Calculated properties

When a neutral O vacancy (site 2 of 3) in nickel(II) pyrophosphate [C2/m] (simulation box of 33 atoms) is calculated with DD-r²SCANH (remark: not the ground state), the calculated max. energy gap near EF is 4.575 eV, the calculated energy gap between occupied and unoccupied states is 4.575 eV, the M_tot per cell is 12 Bohr magnetons and the maximum atom-resolved spin moment is 1.810 Bohr magnetons. When neutral antisite W on the Mo sublattice (site 1 of 2) in WMoS2Te2 [Pm] (simulation box of 24 atoms) is calculated with DD-PBE0, the calculated max. energy gap near EF is 0.970 eV and the calculated energy gap between occupied and unoccupied states is 0.970 eV. When a neutral O vacancy (site 1 of 2) in LiFeTi2O6 [R3] (simulation box of 40 atoms) is calculated with HSE06 (remark: not the ground state; doubtful), the calculated max. energy gap near EF is 1.535 eV. When substitutional Cl on the O site (site 3 of 4) in Ba2VO4 [P21/c] (1 out of 16) is calculated with B3PW91 (remark: doubtful), the calculated max. energy gap near EF is 2.657 eV. When Mn2Cr3GaS8 [R-3m] is calculated with PBE0, the calculated max. energy gap near EF is 1.964 eV, the calculated energy gap between occupied and unoccupied states is 1.964 eV and the maximum atom-resolved spin moment is 4.286 Bohr magnetons. When substitutional Hf on the Sn site in strontium orthostannate [Cmce] (1 out of 4) is calculated with HISS, the calculated max. energy gap near EF is 6.008 eV and the calculated energy gap between occupied and unoccupied states is 6.008 eV. Experiment gives undoped Sr2SnO4 (Cmce) an optical gap of 4.6 eV (roughly, at an unstated temperature, by optical absorption). We ran mTASK on a neutral O interstitial in LiAlPb2O6 [R3] (simulation box of 40 atoms) and found that its calculated max. energy gap near EF is 1.277 eV and its calculated energy gap between occupied and unoccupied states is 1.277 eV. We ran HSE06 on a neutral Zr vacancy (site 1 of 2) in Lu4Zr3O12 [P-1] (simulation box of 38 atoms) (remark: doubtful: two programs disagree under PBEsol) and found that its calculated max. energy gap near EF is 2.885 eV, its M_tot per cell is 4 Bohr magnetons and its maximum atom-resolved spin moment is 0.835 Bohr magnetons. We ran AK13 on Ga2S2Te [I41md] and found that its calculated max. energy gap near EF is 2.966 eV and its calculated energy gap between occupied and unoccupied states is 2.966 eV. We ran HSE06 on substitutional Al on the Si site in a sheet of silicon phosphide (1 out of 32) and found that its calculated max. energy gap near EF is 1.302 eV, its M_tot per cell is 1 Bohr magnetons and its maximum atom-resolved spin moment is 0.099 Bohr magnetons. When a neutral O interstitial in CdZnIn4O8 [C2/m] (28-atom cell) is calculated with HSE06, the calculated max. energy gap near EF is 1.903 eV and the calculated energy gap between occupied and unoccupied states is 1.903 eV. We ran DD-r²SCANH on a neutral Li vacancy in RbLiWO4 [I-4] (28-atom cell) and found that its calculated max. energy gap near EF is 6.686 eV, its calculated energy gap between occupied and unoccupied states is 1.363 eV, its M_tot per cell is 1 Bohr magnetons and its maximum atom-resolved spin moment is 0.192 Bohr magnetons. We ran HSE06 on Ba2BiNbO6 [R-3] and found that its calculated max. energy gap near EF is 3.191 eV and its calculated energy gap between occupied and unoccupied states is 3.191 eV. In the lab, Ba2BiNbO6 (double perovskite, R-3) shows a band gap of 2.8 eV (film, 300 K, UV-vis-NIR absorption). When a neutral O vacancy (site 7 of 7) in Gd2CuS2Te2O14 [P-1] (simulation box of 42 atoms) is calculated with r2SCAN, the calculated max. energy gap near EF is 1.499 eV and the calculated energy gap between occupied and unoccupied states is 1.481 eV. When InGa7As2Sb6 [P1] is calculated with HSE06, the calculated max. energy gap near EF is 0.673 eV and the calculated energy gap between occupied and unoccupied states is 0.673 eV. When a neutral P vacancy in Y3PO3 [P-1] (simulation box of 28 atoms) is calculated with DSH, the calculated max. energy gap near EF is 0.528 eV and the calculated energy gap between occupied and unoccupied states is 0.000 eV.